With r2SCAN+rVV10, we obtain for cubic zirconium oxysulfide an energy of formation of -2.84 eV per atom.

With r²SCAN, we obtain for RuCuZn2 in P4/mmm a bulk modulus of 174 GPa.

As measured, FeO (cubic, Fm-3m) has a density of 5700 kg/m³ (298 K). Calculations on iron(II) oxide in C2/c with r2SCAN+U+rVV10 yield a density of 5.86 g/cm³ and an energy above competing phases of 2 meV/atom.

Calculations on Zr5NiSn3 in P63/mcm with r²SCAN yield a net moment of 0.00 μB per atom.

With derived from HSE06, and from the study of doping limits (r2SCAN, against HSE06's band edges), we obtain for Zn2AlO2N in P63mc a span between the two doping limits of 0.81 eV.

Calculations on CuCd2AlS4 in I-42m with HSE06 yield a volume of 21.9 Å³ per atom.

Measurements on CaNiP2O7 (P-1) find a volume of 11.32 Å³/atom (diffraction). Calculations on CaNiP2O7 in P-1 with r2SCAN+U yield a volume of 11.3 Å³ per atom.

With r²SCAN, we obtain for Ca2Pt7ZnP3(114) in I-4m2 a surface energy of 1.27 J/m².

With PBEsol, we obtain for ScCoSi in P-62m a calculated band gap of 0.00 eV.

With r2SCAN+rVV10, we obtain for Na2HgSe2 in I4/mmm an energy of formation of -0.85 eV per atom.

Calculations on Ga4SnAs2Te(102) in I-42m with r2SCAN+rVV10 yield a surface energy of 0.69 J/m².

Calculations on Ag16Zn8MoSi7O32 in P1 with r²SCAN yield a net moment of 0.00 μB per atom.